Calculated properties

Within DFT (r2SCAN), the (10-18) surface of hexagonal La3InTh2N4 (space group P63/mmc) is found to have an E_surf of 1.03 J/m^2.
Within r²SCAN+U, rhombohedral Zn11Mn6Fe6O32 (space group R-3m) is found to have a net spin moment of 0.00 μ_B/atom.
The point defect Sb_Se in monoclinic BaSrSn2Se3S (space group P21) was studied in r²SCAN, against HSE06's band edges, where its energy of the defect's acceptor level (E_VBM = 0) equals 0.67 eV and its depth of the defect's deepest level from the nearer band edge equals 0.67 eV.
orthorhombic HgBe2Te3 (space group Imm2) was studied in hybrid DFT (HSE06), where its calculated electronic band gap equals 1.90 eV.
Within DFT (r2SCAN), the (111) surface of YCu2ScS4 (space group P2/m) is found to have an E_surf of 0.50 J/m^2.
BiAu17Al18S36 (space group Amm2) was studied in B3LYP, where its net spin moment equals 0.00 μ_B/atom.
tetragonal ScNi2Si3 (space group I4/mmm) was studied in DFT (r2SCAN), where its ΔH_f equals -0.39 eV per atom.
Within r²SCAN+rVV10, orthorhombic Rb2Ba3GaTa3O13 (space group Cmcm) is found to have a net spin moment of 0.00 μ_B/atom.
Within r²SCAN+rVV10, hexagonal Sc3Nb2Bi3 (space group P63/mcm) is found to have a ρ_calc of 8.73 g/cm^3, an energy relative to competing phases of 228 meV/atom, an E_coh of 4.65 eV per atom and an electronic DOS g(E_F) of 0.35 per eV per atom.
Within r²SCAN+D4, monoclinic GaAlIr2Te8 (space group P2/m) is found to have a bulk modulus B_0 of 58 GPa.
rhombohedral La2MgSiO6 (space group R-3) was studied in DFT (r2SCAN), where its ρ_calc equals 6.40 g/cm^3, its energy relative to competing phases equals 38 meV/atom and its E_coh equals 6.57 eV per atom.
monoclinic CsV4O10 (space group C2/m) was studied in DFT (r2SCAN) (remark: the magnetic order is undecided), where its largest atom-resolved magnetic moment equals 0.24 μB, its μ_0M equals 0.00 T, its magnitude of the spin polarisation P at the Fermi energy equals 0.00 % and its energetic preference for ferromagnetism over the lowest-lying alternative ordering equals -1 meV per magnetic atom.
In experiments on Pb3GeO5 (P21), the volume is 16.69 Å³/atom (diffraction). Within DFT (r2SCAN), orthorhombic Pb3GeO5 (space group Pmc21) is found to have a volume per atom of 16.3 A^3/atom.
Within r²SCAN+rVV10, trigonal Ba3ZnRuIrO9 (space group P-3m1) is found to have a G of 54 GPa and a tensile modulus of 141 GPa.
Within r²SCAN+rVV10, the (0001) surface of hexagonal Ba5Bi3 (space group P63/mcm) is found to have an E_surf of 0.50 J/m^2.
Within DFT (r2SCAN), the (151) surface of Ni5Si (space group Cmmm) is found to have a vacuum work function of 4.81 eV.
cubic Pb3Y4F18 (space group I-43m) was studied in DFT (r2SCAN), where its ΔH_f equals -3.72 eV per atom.
Measurements on SiO2 (P3121) find a bulk modulus of 37.4 GPa (α-quartz, isothermal, Voigt-Reuss-Hill average from single-crystal data, ultrasonic). α-quartz silicon(IV) oxide was studied in DFT (r2SCAN), where its bulk modulus B_0 equals 38 GPa.
When GaPO4 (trigonal, P3121) is measured, the formation enthalpy is -1413 kJ/mol. Within r²SCAN+rVV10, monoclinic gallium(III) phosphate (GaPO4) (space group P21/c) (spin polarization neglected) is found to have a ΔH_f of -2.30 eV per atom.
Within HSE06+D3, trigonal Sm2Mg2NiCuBi4 (space group P3m1) (remark: 4f moments left out) is found to have a largest atom-resolved magnetic moment of 0.96 μB, a μ_0M of 0.00 T and an energetic preference for ferromagnetism over the lowest-lying alternative ordering of -3 meV per magnetic atom.
Within DFT (r2SCAN), tetragonal V8MnAl (space group P4/m) is found to have a volume per atom of 13.7 A^3/atom.
Hf10Ge9TeO40 (space group C2) was studied in derived from HSE06, and from the study of self-trapping (r²SCAN, with the carrier's self-interaction removed), with any spin-orbit correction, where its calculated E_g (incl. any SOC shift) − STH level depth equals 1.85 eV.
layered perovskite distrontium titanate was studied in hybrid DFT (HSE06), where its calculated smallest direct gap equals 3.71 eV.
trigonal MgAl2C2 (space group P3m1) was studied in DFT (r2SCAN), where its net spin moment equals 0.00 μ_B/atom.
Within r²SCANh, trigonal GdCu18In9Ga8O36 (space group P-3m1) is found to have a ΔH_f of -1.45 eV per atom.
KSc8Co6Te2 (space group P4/mmm) was studied in DFT (r2SCAN), where its bulk modulus B_0 equals 49 GPa.
The (100) surface of rock-salt manganous oxide was studied in DFT (r2SCAN), where its E_ad (intact NH3, r2SCAN) equals -0.56 eV.
Within r²SCAN+rVV10, the (20-21) surface of Na2Cd (space group P63/mmc) is found to have an E_surf of 0.23 J/m^2.
The (001) surface of monoclinic Cr5Ge3 (space group Cc) (slab: large) was studied in DFT (r2SCAN), where its r²SCAN ΔE_ads(H) equals -0.55 eV, its r²SCAN ΔE_ads(N) equals -0.76 eV and its E_ads(H) − E_ads(N) (r2SCAN) equals 0.21 eV.
A neutral O vacancy in delafossite AgScO2 (space group R-3m) (O-rich) was studied in DFT (r2SCAN), where its ΔE_f equals 4.76 eV.
A neutral Si vacancy in V10Si3O16 (space group R-3m) (Si-rich) was studied in DFT (r2SCAN), where its ΔE_f equals 0.94 eV.
tetragonal Na4Li2RhSb4 (space group P4/mnc) was studied in r²SCAN+rVV10, where its bulk modulus B_0 equals 41 GPa.